Calculated properties

ordered GaP0.6As0.4 (#160), (11-20) surface, slab thickness = 7.9 Å | r2SCAN meta-GGA | VBM depth below vacuum: 5.44 eV
MgO (Fm-3m), (110) surface, 22.3 Å film | GGA-PBEsol | mean NN distance: 2.078 Å | slab thickness d between the centres of the outermost atoms: 20.77 Å | shortest interatomic distance: 2.007 Å
AuCrO2 (#166), (11-20) surface, slab thickness = 7.6 Å | vdW-DF-C09 | VBM depth below vacuum: 4.50 eV
NbSnPtSe2S4, two-dimensional (2D) nanosheet | GGA-PBEsol | enthalpy of formation: -0.52 eV/atom
TiTaC2 (#123) | r2SCAN meta-GGA | a: 3.122 Å | lattice parameter c: 4.390 Å
TaWMoP3 (#38), (010) surface, slab thickness = 9.7 Å | GGA-PBEsol | average DOS within approximately ±0.2 eV of the Fermi level: 0.656 states/eV per atom
copper indium telluride (#122), (110) surface, slab thickness = 8.9 Å | GGA-PBE | theoretical smallest valence-to-conduction band gap at the same k-point: 0.707 eV [measured: bulk CuInTe2 (I-42d): band gap = 1.06 eV]
PtNiAl2 (#139), (100) surface, slab thickness = 10.4 Å | r2SCAN meta-GGA | surface energy γ: 1.46 J/m²